Benchmark for Rb3Li2GaMo4O16 (I-42d)

Volume. Calculations give 15.99 Å³/atom with r2SCAN and 16.02 Å³/atom with r2SCAN+U. Experiment gives 16.09 Å³/atom (296 K, diffraction).